Formula & Symmetry & Theory & Remark & Result & experiment \\
\hline
CoNi6Zn & P4/mmm & r²SCAN & - & unscreened plasma energy of free electrons 5.67 eV; least unscreened plasma energy over polarisations 5.23 eV; lowest plasmon 11.35 eV; plasmonic quality −ε1/ε2 at 633 nm 0.59; sunlight absorbed by an opaque piece 28 %; daylight through a 10 nm film 20 % & - \\
RhTi$_4$S$_8$ & C2/m, No. 12 & r²SCAN & metallic, and in good metals electrons carry most of the heat & bulk over shear modulus 1.56; longitudinal sound speed 6.01 km/s; transverse sound speed 3.53 km/s; mean sound speed 3.92 km/s; Debye temperature 447 K; minimum lattice thermal conductivity 1.1 W/(m K) & - \\
CaY$_2$ & P-3m1, No. 164 & r²SCAN & - & resistivity times mean free path along worst axis 331 ×10⁻¹⁶ Ω m² & - \\
ScFe$_2$GaC & Cmcm, No. 63 & r²SCAN & - & electrons per atom (filled shells, Sc 3d) 1.8; band centre from the Fermi level (filled shells, Sc 3d) -2.43 eV; electrons per atom (filled shells, Fe 3d) 6.7; band centre from the Fermi level (filled shells, Fe 3d) -2.49 eV; electrons per atom (filled shells, Ga 4s) 1.3; band centre from the Fermi level (filled shells, Ga 4s) -7.19 eV & - \\
La$_4$InGa$_2$ & R-3m, No. 166 & r²SCAN & - & mean Bader basin volume (La) 28.2 Å³; mean Bader basin volume (In) 32.0 Å³; mean Bader basin volume (Ga) 34.2 Å³ & - \\
C$_{20}$H$_6$F$_{10}$N$_2$ & P-1, No. 2 & r²SCAN+rVV10 & - & hole mass (at 24° from [110]) 2.0 m_e; hole mass (at 5° from c) 14 m_e & - \\
Ca$_3$Pt$_4$Si$_4$ & Immm, No. 71 & r²SCAN & - & electrons per atom (filled shells, Pt 5d) 9.1; band centre from the Fermi level (filled shells, Pt 5d) -4.06 eV; electrons per atom (filled shells, Si 3p) 3.2; band centre from the Fermi level (filled shells, Si 3p) -3.61 eV & - \\
C$_6$H$_9$NO$_5$S & P2$_1$, No. 4 & r²SCAN+rVV10 & - & bulk modulus 22 GPa & - \\
C18H20N2Se2 & P-1 & r²SCAN+rVV10 shifted to the HSE06 gap & - & refractive index at 589 nm (at 44° from c) 1.61; refractive index at 589 nm (at 50° from c) 2.10; refractive index at 589 nm (at 34° from b) 2.23 & - \\
RbFe$_2$Cl$_6$ & C2, No. 5 & r²SCAN+U+rVV10 shifted to the HSE06 gap & - & calculated onset above band gap 0.78 eV; onset of direct absorption at 10 per μm 3.08 eV; direct absorption at 589 nm 0.11 per μm; efficiency of an ideal solar cell 0.5 μm thick by direct absorption 9.2 % & - \\
Y$_3$ZrAg$_2$ & P4/mmm, No. 123 & r²SCAN & metallic, and in good metals electrons carry most of the heat & bulk over shear modulus 2.14; longitudinal sound speed 4.09 km/s; transverse sound speed 2.20 km/s; mean sound speed 2.45 km/s; Debye temperature 249 K; minimum lattice thermal conductivity 0.55 W/(m K) & - \\
NiPSe & Pmn2$_1$, No. 31 & r²SCAN & - & unscreened plasma energy of free electrons 4.28 eV; least unscreened plasma energy over polarisations 4.11 eV; lowest plasmon 21.13 eV; sunlight absorbed by an opaque piece 48 %; daylight through a 10 nm film 24 %; width of hyperbolic range 0.00 eV & - \\
K$_3$Pm$_2$DyS$_6$ & C2/m, No. 12 & r²SCAN+rVV10 & - & formation energy -2.18 eV per atom & - \\
NiAs-type MnSe & P6$_3$/mmc, No. 194 & r²SCAN & - & calculated least direct gap 1.64 eV & MnSe (F-43m): band gap = 3.4 eV (film) \\
CoIr & Pmmn, No. 59 & r²SCAN & - & bulk modulus 279 GPa & - \\
Li$_7$AmO$_6$ & R3, No. 146 & r²SCAN & - & other spins edge below the valence band top 0.90 eV; other spins edge above the conduction band bottom 1.89 eV & - \\
Sc$_4$Ir$_3$Pt & R-3m, No. 166 & r²SCAN & - & plasma frequency 5.41 eV; rms Fermi velocity 5.97 ×10⁵ m/s; resistivity times mean free path 11.0 ×10⁻¹⁶ Ω m²; lowest plasma frequency 5.39 eV; highest plasma frequency 5.42 eV; resistivity times mean free path along best axis 11.0 ×10⁻¹⁶ Ω m² & - \\
Sc6CoCu & I4/mmm & r²SCAN & - & electrons outside the atoms per formula unit 0.22 & - \\
Y$_3$Zn$_4$Al$_7$ & C2/m, No. 12 & r²SCAN & - & absorption of a small sphere in water (400 to 700 nm) 11 μm²/μm³; absorption of a small sphere in water (700 to 1350 nm) 4.9 μm²/μm³ & - \\
La$_2$RuCu & Amm2, No. 38 & r²SCAN & - & electrons per atom (filled shells, Cu 3d) 9.7; band centre from the Fermi level (filled shells, Cu 3d) -3.38 eV & - \\
SrAu & Pnma & r²SCAN & - & field gradient Vzz (Sr) -3.09 ×10²¹ V/m²; field gradient's asymmetry (Sr) 0.80; quadrupole coupling size (Sr) 22.8 MHz; highest NQR line (Sr) 3.59 MHz & - \\
LaMg$_2$Rh$_2$ & I4/mmm, No. 139 & r²SCAN & - & quadrupole coupling size (Mg) 0.780 MHz; highest NQR line (Mg) 0.234 MHz; field gradient Vzz (Rh) -3.05 ×10²¹ V/m²; field gradient's asymmetry (Rh) 0.00 & - \\
Ag$_2$Cr$_3$TaS$_8$ & P1, No. 1 & r²SCAN & - & distance to the next valence band of its spin 0.03 eV & - \\
beta-Cu$_2$As$_2$O$_7$ & - & r²SCAN+U & - & largest spin moment within a sphere 0.75 μB & - \\
CaMgPt2Al2 & P-3m1 & r²SCAN & - & wavelength (dip in reflectance) 440 nm; reflectance (dip in reflectance) 30 % & - \\
Eu$_2$MoO$_4$(AsO$_4$) & I-4, No. 82 & r²SCAN & - & magnetisation 0.96 T; spin polarisation at Fermi level 100 % & - \\
Ca$_3$SiO$_4$Cl$_2$ & P2$_1$/c, No. 14 & r²SCAN & - & electron mass (along b) 0.50 m_e; electron mass (at 5° from c) 0.69 m_e; electron mass (at 5° from the normal to the bc plane) 0.78 m_e & - \\
Ta$_2$Ni$_3$Pd$_4$ & C2/m, No. 12 & r²SCAN & - & calculated band gap 0.00 eV & - \\
Sr2PdZn3Ga4 & P-4m2 & r²SCAN & - & interband ε2 (0.5 eV) 77; interband ε2 (0.75 eV) 41; interband ε2 (1 eV) 24; interband ε2 (1.25 eV) 23; interband ε2 (1.5 eV) 32; interband ε2 (2 eV) 13 & - \\
La$_6$Mg$_{22}$Al & Fm-3m, No. 225 & r²SCAN & - & mean Bader basin volume (La) 32.6 Å³; mean Bader basin volume (Mg) 23.0 Å³; mean Bader basin volume (Al) 52.3 Å³ & - \\
CaScTaIr$_2$ & I-4m2, No. 119 & r²SCAN & - & colour CIELAB (L*) 72; colour CIELAB (a*) -2; colour CIELAB (b*) 3; colour CIELAB (C*) 4 & - \\
C$_{18}$H$_{14}$N$_2$O$_4$ & P-1, No. 2 & r²SCAN+rVV10 & - & calculated least direct gap 3.33 eV & - \\